ZnTa2N4 (Fd-3m, #227) by r²SCAN+D3(BJ)-ATM -> cell volume per atom 11.8 Å³ per atom
AsS2 (C2, #5) by SCAN+rVV10 -> cell volume per atom 23.4 Å³ per atom
AlBiSe (P21/m, #11) by rVV10 -> cell volume per atom 30.7 Å³ per atom
GaAlO3 (Cm, #8) by GGA-PBEsol (remark: doubtful: it relaxed to a cell whose proportions differ from the given one's by over 8%) -> cell volume per atom 13.3 Å³ per atom
InAl2BN4 (P-42m, #111), (001) biaxial strain, ε = +2% by CHGNet 0.3.0 (machine-learned potential) -> cell volume per atom 10.6 Å³ per atom
HfWCu (P4/nmm, #129) by r²SCAN -> cell volume per atom 16.2 Å³ per atom
L12 TiRh3, uniaxially strained by -3% along [111] by r²SCAN -> cell volume per atom 13.7 Å³ per atom; vs lab value: unstrained TiRh3 (Pm-3m): volume = 13.96 Å³/atom (diffraction)
Co3IrSb4Te4 (R3, #146) by r²SCAN -> cell volume per atom 20.9 Å³ per atom
SrCa5P3At3 (Cm, #8) by r²SCAN -> cell volume per atom 31.8 Å³ per atom
Ba2LaTaO6 (C2/m) by SevenNet-0 (machine-learned potential) -> cell volume per atom 16.6 Å³ per atom
monoclinic hafnium(IV) oxide, 4 GPa by r²SCAN -> cell volume per atom 11.3 Å³ per atom; vs lab value: HfO2 (P21/c) at ambient pressure: volume = 11.53 Å³/atom (diffraction)
ordered MoSi0.5Ge1.5 (Amm2, #38) by GGA-PBEsol -> cell volume per atom 14.4 Å³ per atom